First-principles data

Formula  Symmetry  Case  Theory  Result  expt.
NaH  P6$_3$/mmc, No. 194  -  rev-vdW-DF2  average volume per atom 16.5 Å^3/atom  NaH (Fm-3m): volume = 14.53 Å³/atom (diffraction)
Lu$_2$Au$_3$Hg  P4mm, No. 99  -  isotropic Eliashberg theory in PBEsol  T$_c$ (isotropic Migdal–Eliashberg) 0.0 K  -
Ti4CO2N  R-3m  -  PBEsol, harmonic  minimum PBEsol ω$_{opt}$ at Γ (< 0 if imaginary) 129 cm^-1; highest Γ-point phonon frequency without LO-TO splitting (PBEsol) 715 cm^-1; lowest cell-doubling zone-boundary phonon frequency from PBEsol (imaginary frequencies given as negative) 84 cm^-1; largest imaginary phonon frequency from PBEsol (shown as negative, 0 if none) 0 cm^-1; upper edge of the PBEsol phonon spectrum 716 cm^-1; average phonon frequency (PBEsol) 383 cm^-1  -
calcite-type AlBO$_3$  -  -  a calculation of effective masses (r2SCAN on HSE06's structure, without spin-orbit coupling)  ⟨m$_h$*⟩ (r²SCAN) 1.87 m_e; electron effective mass for density of states calculations 1.59 m_e; smallest principal value of the conduction-band effective mass tensor 1.02 m_e; effective electron mass m$_n$* in the direction of largest mass 1.08 m_e; splitting between the lowest and next conduction bands at the conduction band minimum 1.51 eV; hole DOS mass 3.67 m_e  -
NHF6  P3m1  -  r2SCAN+rVV10  ΔE$_f$ -0.72 eV per atom  -
TlOBr  C2/m, No. 12  -  r2SCAN+rVV10  magnetic moment per atom 0.00 Bohr magnetons per atom  -
layered perovskite Sm$_2$Ti$_2$O$_7$  -  -  r2SCAN  ΔE$_f$ -3.63 eV per atom  -
AgBr  Cmcm, No. 63  -  r2SCAN+rVV10  average electron effective mass 0.22 m_e  AgBr (Fm-3m): electron mass = 0.29 m_e (weighted average over directions)
CaLaAlO$_4$  I4mm, No. 107  -  r2SCAN  ρ$_{calc}$ 5.31 g/cm^3; decomposition energy ΔE$_d$ (compound minus competing phases) 29 meV/atom  -
YMgCd$_2$  Fm$\bar{3}$m, No. 225  -  r2SCAN  average volume per atom 23.0 Å^3/atom  -
YTeCl  Pmmn, No. 59  -  HSE06  calculated minimum direct band gap 2.24 eV  -
Tb$_2$RhSi$_3$  Fmmm, No. 69  -  a learned potential, quasi-harmonic to first order, on a structure that the potential relaxed and DFT didn't  thermal expansion coefficient along the c axis at room temperature from a machine-learned potential 11.5 ppm/°C  -
MgTiPd$_2$  Fm$\bar{3}$m, No. 225  -  r2SCAN  magnetic moment per atom 0.00 Bohr magnetons per atom  -
Ti2SnO6  C2/c  temperature: 300  Boltzmann equation in PET-MAD, on a structure that the potential relaxed and DFT didn't  average κ$_L$ at room temperature (MLIP, BTE) 8.46 W m⁻¹ K⁻¹; direction-averaged LTC in the isotopically pure limit at room temperature (MLP-based phonon BTE) 8.54 W m⁻¹ K⁻¹; avg. phonon linewidth/frequency (300 K, BTE, ML potential) 2.0 %; ratio of coherences' conductivity κ$_C$ to total lattice thermal conductivity at room temperature (Boltzmann equation, machine-learned force field) 7 %; 4ph share of the total scattering rate of heat-carrying phonons at room temperature (phonon BTE with an ML potential) 4 %; κ-weighted median phonon MFP (MLIP, BTE, 300 K) 57.0 nm  -
Li$_8$PbO$_6$  R$\bar{3}$, No. 148  -  r2SCAN  electron effective mass for density of states calculations 0.75 m_e; smallest principal value of the conduction-band effective mass tensor 0.69 m_e; effective electron mass m$_n$* in the direction of largest mass 0.83 m_e; splitting between the lowest and next conduction bands at the conduction band minimum 4.85 eV; hole DOS mass 10.06 m_e; effective hole mass m$_h$* along the direction of smallest mass 1.99 m_e  -
UTeO5  Imma  -  r2SCAN+rVV10  magnetic moment per atom 0.00 Bohr magnetons per atom  -